Computed values

A sheet of Zr2Se3S3 was studied in DFT (LDA), where its calculated direct band gap equals 0.331 eV.
Within DFT (PBEsol), SiGe$_{3}$C$_{4}$ [P$\bar{4}$3m] (uniaxial [001] strain of +2%, laterally clamped) is found to have a wavenumber of the lowest-lying optical phonon at the Brillouin zone centre (negative if imaginary) of 208.8 cm^-1, an ε$_{∞}$ (isotropic average) of 7.901 and a static refractive index n(0) averaged over directions of 2.811.
Within SevenNet-0 (machine-learned potential), M-type LuTaO4 [C2/c] is found to have an E$_{f}$ of -3.3 eV per atom.
CrMoO6 [P4/mmm] was studied in DFT (PBEsol), where its atomic volume equals 13 Å^3/atom.
Experiment gives VS (P63/mmc) a volume of 14.21 Å³/atom (diffraction). Within DFT (PBEsol), VS [P-6m2] is found to have an atomic volume of 13 Å^3/atom.
Ge5C3 [P-43m] (on the lattice of Si5C3) was studied in DFT (PBE), where its wavenumber of the lowest-lying optical phonon at the Brillouin zone centre (negative if imaginary) equals 126.4 cm^-1.
GeSi$_{4}$ [R3m] (uniaxial [11$\bar{2}$0] strain of +3%, laterally clamped) was studied in DFT (PBEsol), where its energy relative to the unstrained structure equals 9.753 meV atom⁻¹ and its axial stress under uniaxial loading (tensile positive) equals 4.934 GPa.
Ga$_{3}$P$_{2}$As [P3m1] was studied in DFT (PBEsol), where its a equals 3.896 Å, its unit cell dimension c equals 9.543 Å, its mass density equals 4.580 g cm⁻³, its mean nearest-neighbour distance equals 2.367 Å, its shortest Ga nearest-neighbour distance equals 2.351 Å and its d$_{max}$ from Ga to its first coordination shell equals 2.446 Å.
Within DFT (PBEsol), K2TaVO6 [Fm-3m] (on the lattice of K2TaNbO6) is found to have a mean nearest-neighbour distance of 2.131 Å and a mean V-site bond distance (CN = 6) of 1.947 Å.
Mg$_{10}$GeBi [C2] was studied in SevenNet-0 (machine-learned potential), where its wavenumber of the lowest-lying optical phonon at the Brillouin zone centre (negative if imaginary) equals 40.35 cm^-1.
Within SevenNet-0 (machine-learned potential), Rb$_{2}$Ni$_{3}$S$_{4}$ [Fmmm] is found to have an E$_{f}$ of -0.7 eV per atom.
Within DFT (PBEsol), InSn$_{3}$ [Fm$\bar{3}$m] (uniaxial [111] strain of +1.6%, laterally clamped) is found to have a density of states N(E) averaged over approximately E$_{F}$ ± 0.2 eV of 0.583 states/eV per atom, an energy relative to the unstrained structure of 1.275 meV atom⁻¹ and an axial stress under uniaxial loading (tensile positive) of 0.829 GPa.